Simulation summary

## Ta₂Ir (space group I4/mmm), in the unit cell of Zr₂Ir
hybrid DFT (HSE06) results
remark: without LO-TO splitting
top optical phonon: 120 cm⁻¹

## MgZn₂O₃ (space group P4̄m2)
r²SCAN+D3(BJ) results
calculated smallest direct gap: 1.738 eV
experimental value: MgZn2O3 (alloy, P63mc): band gap = 3.99 eV (film, optical transmission)

## In3Ga4PAs6 (space group Cm)
r²SCAN+rVV10 results
calculated smallest direct gap: 0.510 eV

## SrCuO₆I (space group P312), +0.75% [11̄00] uniaxial strain
DFT (r2SCAN) results
largest spin moment on one atom: 1.016 μB
energy relative to the unstrained cell: 0.336 meV/atom
uniaxial stress, positive in tension: 1.062 GPa

## CsRbK₂ZnAs₂ (space group R3m)
DFT (r2SCAN) results
volume: 40.3 Å³ per atom

## Hf2ZrTiN4 (space group Cmmm)
PET-MAD-S 1.6 (machine-learned potential) results
volume: 11.3 Å³ per atom

## ScAlN₂ (space group C2/m), -1% [100] uniaxial strain
hybrid DFT (HSE06) results
calculated smallest direct gap: 2.888 eV

## K₂AsF₅ (space group I4mm)
QSGW results
calculated smallest direct gap: 9.745 eV

## SrSnTe₂ (space group R3̄m)
DFT (PBEsol) results
bulk modulus: 41 GPa

## ZnSiN2 (space group R-3m)
AFQMC results
cohesive energy: 4.475 eV/atom

## Sr₂SnBi₂ (space group Cmc2₁)
DFT (PBEsol) results
shear modulus (Hill average): 12.01 GPa
Young's modulus (Hill average): 31.81 GPa
Poisson's ratio (Hill average): 0.324
longitudinal speed of sound in a polycrystal: 2.615 km/s
transverse speed of sound in a polycrystal: 1.335 km/s
elastic Debye temperature: 136.0 K

## half-Heusler ZrRuTe
DFT (r2SCAN) results
energy of formation: -0.83 eV per atom

## Co₈RhPt (space group P4/m)
hybrid DFT (HSE06) results
net moment: 1.80 μB per atom

## MgZnTe₂ (space group I4̄2d), -0.5% (110) biaxial strain
SG4 results
energy relative to the unstrained cell: 0.352 meV/atom
mean in-plane stress, positive in tension: -0.334 GPa

## NaBrF₂ (space group P6₃/mmc), at a pressure of 12 GPa
DFT (PBEsol) results
lowest optical phonon at the zone centre (negative if imaginary): -90.80 cm⁻¹

## HfZrMoRh (space group F4̄3m)
DFT (PBEsol) results
elastic Debye temperature: 339.8 K